DFT (r2SCAN) run on Zr₃As₂P [Immm, #71] finished: V/N = 19.8 Å³ per atom
r²SCAN+U run on potassium silver copper fluoride (K₂AgCuF₆) [Fm3̄m, #225] finished: avg. Bader vol. (K) = 19.2 Å³, avg. Bader vol. (Ag) = 15.7 Å³, avg. Bader vol. (Cu) = 7.5 Å³, avg. Bader vol. (F) = 14.1 Å³
DFT (r2SCAN) run on Zr-Rh compound Zr₃Rh₂ [P4/mmm, #123] finished: absorption cross section per particle volume (C_abs/V) for a small sphere immersed in water, 400 to 700 nm = 18 μm²/μm³, absorption cross section per particle volume (C_abs/V) for a small sphere immersed in water, 700 to 1350 nm = 4.4 μm²/μm³
DFT (r2SCAN) run on Tc₂O₃F₂ [P1̄, #2] finished: hole effective mass at 8° from [110] = 1.6 m_0, hole effective mass at 21° from [11̄0] = 9.2 m_0, valence-band hole effective mass at an angle of 16° to the reciprocal axis c* = 13 m_0
DFT (r2SCAN) run on Ti-Rh-Pd compound Ti₂RhPd [I4/mmm, #139] finished: unscreened Drude plasma frequency ħω_p = 4.54 eV, lowest bare plasma energy over all polarisations = 3.68 eV, lowest plasmon energy = 11.08 eV, −Re(ε)/Im(ε) at a wavelength of 633 nm = 0.24, opaque-surface solar absorptance α_sol = 39 %, visible light transmittance of a 10 nm film = 28 %
r²SCAN+U+rVV10 run on K2CoCl4 [P21/c] finished: Co–Cl nearest-neighbor distance = 2.27 Å, K–Cl nearest-neighbor distance = 3.07 Å
r²SCAN+rVV10 run on C14H18Cl4 [P21/c] finished: C–H nearest-neighbor distance = 1.08 Å, closest C–C contact distance = 1.39 Å, C–Cl nearest-neighbor distance = 1.81 Å
DFT (r2SCAN) run on dysprosium iron silicide (DyFeSi) [P4/nmm, #129] finished: absorption cross section per particle volume (C_abs/V) for a small sphere immersed in water, 400 to 700 nm = 19 μm²/μm³, absorption cross section per particle volume (C_abs/V) for a small sphere immersed in water, 700 to 1350 nm = 6.7 μm²/μm³
DFT (r2SCAN) run on yttrium zirconium fluoride (YZrF₇) [P2₁, #4] finished: energy separation between the two highest valence bands = 0.00 eV
DFT (r2SCAN) run on ordered Mg₀.₅Cd₀.₂₅Zn₀.₂₅S [I4̄2m, #121] finished: effective mass of holes in the a–b plane = 1.1 m_0, hole eff. mass (c direction) = 1.3 m_0
r²SCAN+rVV10 run on calcium lanthanum telluride (CaLa₄Te₅) [I4/m, #87] finished: average Bader charge of Ca = 1.43 e, average Bader charge of La = 1.50 e, average Bader charge of Te = -1.49 e
DFT (r2SCAN) run on SrPtO3 [Pnma] finished: average Bader charge of Sr = 1.63 e, average Bader charge of Pt = 1.56 e, average Bader charge of O = -1.06 e
DFT (r2SCAN) run on La-Zr-Au-Al compound La₂ZrAu₃Al₄ [P4̄m2, #115] finished: plasma frequency = 3.03 eV, root mean square (RMS) electron velocity on the Fermi surface = 3.77 ×10⁵ m/s, ρ0λ product = 22.5 ×10⁻¹⁶ Ω m², minimum plasma frequency = 1.45 eV, largest intraband plasma frequency = 3.57 eV, ρ × λ (best axis) = 16.7 ×10⁻¹⁶ Ω m²
r²SCAN+rVV10 run on CaLaTeSe [R3m, #160] finished: ε2^inter(3 eV) = 3.2, ε2^inter(5 eV) = 7.4
DFT (r2SCAN) run on ordered La₃In₀.₈Ga₀.₂ [P4/mmm, #123] finished: N(EF) = 1.26 per eV per atom
r²SCAN+rVV10 run on Ca2P [Fm-3m] finished: ε2^inter(3 eV) = 3.0, ε2^inter(5 eV) = 7.2
DFT (r2SCAN) run on Pd-Zn-Al compound Pd₄Zn₅Al [C2/m, #12] finished: real permittivity ε′ at 633 nm = -12, imaginary part of the dielectric constant at a wavelength of 633 nm = 3.8
r²SCAN+U run on CoB2O4 [C2/c] finished: average Bader charge of Co = 1.45 e, average Bader charge of B = 2.43 e, average Bader charge of O = -1.58 e
r²SCAN+rVV10 run on bismuth copper tin telluride (BiCuSnTe₃) [P2₁/m, #11], Mössbauer signal from 119Sn nuclei finished: Sn Mössbauer isomer shift with respect to CaSnO₃ or SnO₂ = 3.41 mm/s, quadrupole splitting ΔEQ of Sn = 0.33 mm/s, Sn-site Vzz = -3.93 ×10²¹ V/m², EFG asymmetry parameter η at the Sn site = 0.35
DFT (r2SCAN) run on Na₂Mo₃Te₃O₁₆ [C2, #5] finished: ΔHf = -1.75 eV/atom
DFT (r2SCAN) run on Os [P6₃/mmc, #194] finished: elastic constant C11 = 786 GPa, elastic constant C12 = 240 GPa, elastic constant C13 = 235 GPa, elastic constant C33 = 889 GPa, elastic constant C44 = 274 GPa [experiment: C11 749.5 GPa (single crystal, 300 K), C12 229.9 GPa (single crystal, 300 K), C13 217.8 GPa (single crystal, 300 K), C33 819.9 GPa (single crystal, 300 K), C44 259.2 GPa (single crystal, 300 K)]
r²SCAN+rVV10 run on sodium uranium selenide (NaU₂Se₆) [Immm, #71] finished: calculated energy band gap = 0.00 eV
DFT (r2SCAN) run on Yb-Cu-Ga compound YbCuGa₃ [C2/m, #12] finished: plasma frequency = 5.03 eV, root mean square (RMS) electron velocity on the Fermi surface = 6.09 ×10⁵ m/s, ρ0λ product = 12.2 ×10⁻¹⁶ Ω m², minimum plasma frequency = 4.85 eV, largest intraband plasma frequency = 5.23 eV, ρ × λ (best axis) = 11.0 ×10⁻¹⁶ Ω m²
r²SCAN shifted to the HSE06 gap run on barium silver scandium fluoride (BaAgScF₆) [P3̄1c, #163] finished: real part of the refractive index at 589 nm with the electric field perpendicular to c = 1.50, refractive index along the c axis at 589 nm = 1.49